Simulation summary

DFT (r2SCAN) gives B_C (site 1 of 3) in TiHfCN in P4mm (1 out of 12) a substitution energy of 1.3 eV.
SevenNet-l3i5 (machine-learned potential) gives tetragonal thallium monosulfide in I4/mcm a volume of 28 Å³ per atom. In experiments on it, the volume is 25.76 Å³/atom (diffraction).
revPBE0 predicts that Pb_Al (site 2 of 5) in GaAl₅As₄Sb₂ in P3m1 (1 out of 20) has a calculated gap between filled and empty levels of 0.000 eV.
DFT (r2SCAN) predicts that the (110) face of MgY₂Sc in P4/mmm (slab thickness = 7.4 Å) has a mean distance to the nearest neighbour of 3.196 Å, a distance between the film's outermost nuclei of 5.243 Å and a shortest distance between two atoms of 3.123 Å.
PET-OMat-S (machine-learned potential) predicts that Ta_Zr in LaZrSi in P4/nmm (1 out of 8) has a substitution energy of 0.4 eV.
DFT (r2SCAN) predicts that the (010) face of TaNbMoP₃ in Amm2 (slab thickness = 6.5 Å) has a mean distance to the nearest neighbour of 2.478 Å, a distance between the film's outermost nuclei of 6.177 Å and a shortest distance between two atoms of 2.395 Å.
DFT (r2SCAN) predicts that Fe_Cr in MoCr₄Pt in F4̄3m (1 out of 16) has a lattice constant a of 6.705 Å, a mean distance from the doped site to its 6 nearest neighbours of 2.381 Å and a change in volume per atom of -0.513 %.
hybrid DFT (HSE06) gives In₂Ga₃P₄As in Imm2 a calculated band gap of 1.8 eV.
DFT-PBEsol predicts that Li_Cu in SrAu₄CuGa₂ in R3̄m (1 out of 4) has a density of states within about 0.4 eV of the Fermi level of 0.348 states/eV per atom.
PET-OMat-S (machine-learned potential) predicts that Pt₅In₂Ga in Pbam has a formation energy of -0.5 eV per atom.
DFT (r2SCAN) gives the (10-10) surface of Rb2AuCl in R-3m (5.4 Å film) an electron affinity of 1.6 eV.
DFT (r2SCAN) gives Cs₂AgAuBr₂Cl₄ in Fmmm a mean distance from Br to its nearest neighbour of 2.494 Å.
r²SCAN+SOC predicts that Hf_Y (site 1 of 2) in YPtAs in P6₃/mmc (1 out of 12) has a density of states within about 0.4 eV of the Fermi level of 0.265 states/eV per atom.
hybrid DFT (HSE06) predicts that the (101̄0) face of Mg₃Y₄Bi in R3̄m (slab thickness = 7.7 Å) has a density of states within about 0.2 eV of the Fermi level of 0.817 states/eV per atom.
DFT (r2SCAN) predicts that the (100) face of EuI₂ (europium(II) iodide) in Pnma (slab thickness = 12.1 Å) has a largest spin moment on one atom of 6.988 μB.
hybrid DFT (HSE06) predicts that Mn substituting for Zn (site 3 of 4) in Cd3Zn4O7 in Cm (1 in 12) has a substitution energy of -0.8 eV.
DFT (r2SCAN) gives Ba₂Cu₂HfS₅ in C2/m an electron effective mass of 0.48 electron masses.
DFT-PBEsol gives Ca_Pb (site 2 of 2) in Pb₃O₄ (red lead) in Pbam (1 out of 12) a substitution energy of -3.6 eV.
MACE-MPA-0 (machine-learned potential) predicts that Zr₄SnC₂As in Amm2 has a volume of 17 Å³ per atom.
DFT-PBEsol predicts that Sr₅CaAs₄P₂ in Amm2 has a volume of 28 Å³ per atom.
hybrid DFT (HSE06) gives neutral V_Se (site 2 of 4) in Pb₆SnSe₄Te₃ in Cm (calculated in a cell of 42 atoms) (remark: doubtful) a calculated widest gap near the Fermi level of 0.462 eV.
r²SCAN+SOC predicts that neutral V_Au in La₂AuZnSi₂ in P6̄m2 (calculated in a cell of 24 atoms) has a density of states within about 0.4 eV of the Fermi level of 0.617 states/eV per atom.
Stillinger-Weber (force field) gives HgZn₂S₃ in Imm2 a volume of 21 Å³ per atom.
DFT (r2SCAN) gives the (100) surface of AgIn in P21/m (13.0 Å film) a density of states within about 0.2 eV of the Fermi level of 0.329 states/eV per atom.
DFT (r2SCAN) predicts that PdPtAuZn in I4/mmm has a volume of 15 Å³ per atom.
DFT-PBEsol predicts that HfTiCrIr in I4/mmm has a bulk modulus of 184 GPa.
DFT (r2SCAN) gives a (101̄0)-oriented film of ScRuIn (~11 Å thick, indexed on the ordered crystal's axes, outermost In replaced by Cd) a density of states within about 0.2 eV of the Fermi level of 0.693 states/eV per atom.
PBEsol+D3(BJ) predicts that AuZn₅ in P6̄2m has a formation energy of -0.1 eV per atom.
r²SCAN+D3(BJ) gives a two-dimensional (2D) nanosheet of ScAgP₂Se₆ in P3̄1c (3-layer slab) an electron affinity of 4.1 eV.
SOGGA gives the (100) surface of Nb6WPt in I4/mmm (4.6 Å film) a density of states within about 0.2 eV of the Fermi level of 1.225 states/eV per atom.
DFT-PBEsol gives the (11-20) surface of Mg4Pt2GaSi in P-6m2 (10.8 Å film) a density of states within about 0.2 eV of the Fermi level of 0.278 states/eV per atom.
TM gives a neutral W vacancy (site 2 of 3) in TaW3Mo3N7 in Cm (42-atom cell, from the pure elements) (remark: doubtful: it includes the strain energy of another functional's geometry) a formation energy of -1.5 eV.